Calculated properties

Compound & Space group & System & measured & Functional & Remark & Result \\
\hline
NbMoPt$_{6}$ & P$\bar{6}$m2 & [0001] axis strained uniaxially by +2% & - & r2SCAN meta-GGA & - & N(E) within ~0.2 eV of E$_{F}$ 0.511 states/eV per atom; strain energy E$_{s}$ 6.054 meV/atom; uniaxial stress (+ tensile, − compressive) 6.269 GPa \\
post-perovskite CaIrO$_{3}$ & - & (001) biaxial strain, ε = -0.8% & unstrained CaIrO3 (Cmcm): saturation moment per atom = 0.008 μB (polycrystal, 5 K, SQUID magnetometry) & GGA-PBEsol & - & magnetization M 0.1 μ_B/atom \\
Li$_{2}$MnCoP$_{2}$ & P$\bar{4}$m2 & - & - & MACE-MPA-0 (machine-learned potential) & - & arithmetic mean of the Voigt and Reuss shear moduli 43.89 GPa; Hill Young's modulus E$_{H}$ 109.2 GPa; elastic constant C$_{11}$ 148.9 GPa; elastic constant C$_{12}$ 50.64 GPa; elastic constant C$_{13}$ 45.79 GPa; elastic constant C$_{33}$ 84.80 GPa \\
MoNiSi & F$\bar{4}$3m & - & - & DFT-LDA & doubtful & average volume per atom 14 A^3/atom \\
InAlN2 & P3m1 & - & - & SevenNet-0 (machine-learned potential) & - & elastic constant C$_{44}$ 56.30 GPa; isotropic Poisson ratio (VRH) 0.312; theoretical Vickers hardness (H$_{v}$, empirical model) 10.40 GPa; longitudinal wave velocity of the polycrystalline aggregate 6.875 km/s; transverse elastic wave velocity in the polycrystal 3.597 km/s; Debye temperature from elastic wave velocities 506.3 K \\
WMoO$_{6}$ & Pmc2$_{1}$ & - & - & rev-vdW-DF2 & - & cell length a 3.740 Å; cell parameter along the b axis 3.842 Å; cell length c 14.17 Å; crystallographic density D$_{x}$ 6.128 g/cm3; average nearest-neighbor distance 1.788 Å; shortest O–X distance (X in the first shell) 1.678 Å \\
Zr$_{2}$CrB$_{2}$ & P4/mbm & (001) biaxial strain, ε = +2% & - & GGA-PBE & not the ground state & N(E) within ~0.2 eV of E$_{F}$ 0.701 states/eV per atom; electron spin polarization in an energy window around E$_{F}$ -48.40 %; maximum spin magnetic moment on a single atom 1.093 μ_B; strain energy E$_{s}$ 11.42 meV/atom; half-trace of the in-plane stress tensor (compression negative) 6.782 GPa \\
Zr2Ti2VN5 & R-3m & - & - & GGA-PBEsol & - & N(E) within ~0.2 eV of E$_{F}$ 0.470 states/eV per atom \\
FeNiB$_{2}$ & Imma & - & - & PET-OMat-S (machine-learned potential) & - & formation energy per atom -0.3 eV per atom \\
LiCd$_{5}$O$_{3}$F$_{5}$ & R3m & (0001) biaxial strain, ε = -1% & - & PBE+D3(BJ) & - & computed energy gap 0.8 eV \\
In$_{5}$GaP$_{6}$ & P3m1 & [0001] axis strained uniaxially by +0.75% & - & PBE+D4 & - & computed lowest direct bandgap 0.488 eV \\
zincblende ZnS & - & (001) biaxial strain, ε = -1.5% & unstrained ZnS (F-43m): volume = 19.09 Å³/atom (diffraction) & GGA-PBEsol & - & average volume per atom 19 A^3/atom \\